Computed values

According to PBEsol, HfCrAl6 (P4/mmm) (spins parallel) has a cell volume per atom of 15.5 Å3/atom.
According to rVV10, MgMoO4 (C2/c) has a lowest zone-center optical phonon frequency (negative if imaginary) of 97.60 cm⁻¹.
According to r2SCAN+rVV10, Ga2Se2Te (#160) has a cell volume per atom of 23.6 Å3/atom. In the lab, Ga2Se2Te (I41md) shows a volume of 28.26 Å³/atom (diffraction).
According to PBEsol, Cu2MgSnS2Se2 (C2) has a cell volume per atom of 21.9 Å3/atom.
According to LDA, TiBrI2 (#40) (+3% [010] uniaxial strain) (remark: doubtful: the k-mesh, or the interpolation on it, may be too coarse) has a net magnetic moment μ of 0.12 μB per atom.
According to PBEsol, V2Fe3Ni3 (#47) (remark: doubtful) has a cell volume per atom of 10.8 Å3/atom.
At the WC level, Ag2CuAl (P4/mmm) shows an E_form of -0.06 eV per atom.
According to PBEsol, Au2Pd4Sn3 (#2) has a density of states within about 0.2 eV of the Fermi energy of 0.422 states/eV per atom.
According to r2SCAN, Ta11W (Cmmm) has a lattice parameter along the a axis of 4.660 angstrom, a b-axis lattice constant of 13.98 angstrom, a unit cell dimension c of 6.591 angstrom, a crystal density of 16.81 g/cm³, a mean distance to the closest neighbouring atom of 2.830 angstrom and a distance from tungsten to the closest atom in its first coordination shell of 2.810 angstrom.
At the optB88-vdW level, Cd3SnO (#221) shows an E_form of -0.26 eV per atom.
According to HSE06, ScTiN2 (#123) has a calculated energy gap of 0.00 eV.
According to MACE-MPA-0 (machine-learned potential), Ca2TaZrO6 (#146) has a shear modulus (VRH average) of 52.75 GPa, an aggregate Young's modulus Y (VRH) of 140.1 GPa, a C11 of 238.9 GPa, a C12 of 126.2 GPa, a C13 of 105.6 GPa and a C33 of 138.3 GPa.
At the r2SCAN level, 2H-YCuO2 (#194) (ε_biax = -4.5% in the (0001) plane, all other strains zero) shows an absorption edge at α = 10 μm⁻¹ of 3.163 eV, a reflectance R at λ = 589 nm of 16.36 %, an index of refraction at 589 nm of 2.358, an extinction coefficient k at 589 nm of 0.000, an index of refraction at 193 nm of 2.072 and an extinction coefficient k at 193 nm of 0.471.
According to HSE06+D3, CO2 (#62) (P = 3 GPa) has a calculated energy gap of 8.60 eV.
At the r2SCAN0 level, BaCuPTe4 (#82) shows a calculated direct gap E_g,dir of 2.389 eV.
At the PBEsol level, CaNb2O6 (#12) shows a calculated energy gap of 3.65 eV.
According to PBEsol+U, TlCrF6 (#148) has a net magnetic moment μ of 0.38 μB per atom.
According to PET-OMat-S (machine-learned potential), W3Ta2TiAl2 (#6) has a bulk modulus B_0 of 192 GPa.
According to r2SCAN, RuCuAl3 (I4mm) (+6.75% shear strain between [110] and [001]) has a density of states within about 0.2 eV of the Fermi energy of 0.237 states/eV per atom, a strain energy per atom of 22.21 meV/atom and a τ_shear of 7.894 GPa.
According to rev-vdW-DF2, PtN2O2 (#166) has a cell volume per atom of 13.7 Å3/atom.
At the r2SCAN+D3(BJ)-ATM level, C6H2B2Cl2O4 (#2) shows a cell volume per atom of 12.9 Å3/atom. As measured, C6H2B2Cl2O4 (P-1) has a volume of 13.04 Å³/atom (100 K, diffraction).
At the MACE-MPA-0 (machine-learned potential) level, Ca2SiTe4 (#10) (remark: doubtful: it relaxed to a cell whose proportions differ from the given one's by over 8%) shows a total-energy difference E − E(ordered Cmmm) of 125.6 meV/atom.
According to rev-vdW-DF2, α-cristobalite SiO2 (#92) has a calculated energy gap of 6.06 eV. In experiments on SiO2 (phase not stated), the band gap is 9.0 eV (indirect).
According to PBEsol, alpha-Li3N (ε_biax = +2.4% in the (0001) plane, all other strains zero) has a CBM effective mass of 0.30 mₑ.
At the r2SCAN level, Sr2Cu2Al (#166) shows a lattice parameter along the a axis of 4.268 angstrom, a unit cell dimension c of 27.83 angstrom, a crystal density of 3.737 g/cm³, a mean distance to the closest neighbouring atom of 2.686 angstrom, a distance from copper to the closest atom in its first coordination shell of 2.496 angstrom and a largest Cu–ligand distance in the first coordination shell of 2.590 angstrom.
At the HSE06 level, HfRh4In2Si (P4/mmm) shows a cell volume per atom of 15.5 Å3/atom.
According to PET-OMat-S+D3(BJ) (machine-learned potential), C10H2Cl2O2S2 (#14) (P = 8 GPa) has a lowest zone-center optical phonon frequency (negative if imaginary) of 27.74 cm⁻¹.
At the SevenNet-l3i5 (machine-learned potential) level, PbCd2SnS4 (#47) shows a bulk modulus B_0 of 59 GPa.
According to PBEsol+DMFT, Mn6FeInO2 (Fm-3m) (-3.6% biaxial strain in the (001) plane, other dimensions held) has a maximum dynamically screened moment of a d shell in the paramagnetic state of 3.461 μ_B and a largest equal-time local magnetic moment of any d shell of 3.641 μ_B.
At the r2SCAN+D3(BJ) level, C18H10S4 (#2) (P = 4 GPa) shows a lattice parameter along the a axis of 6.583 angstrom, a b-axis lattice constant of 6.938 angstrom, a unit cell dimension c of 7.825 angstrom, a crystal density of 1.853 g/cm³, a mean distance to the closest neighbouring atom of 1.235 angstrom and a distance from sulfur to the closest atom in its first coordination shell of 1.641 angstrom.
According to HSE06, Y3Al3In2N8 (#10) has a calculated direct gap E_g,dir of 3.185 eV.
At the LDA level, CoNi2Ga (#123) shows a m_L (most magnetic element) of 0.059 μ_B.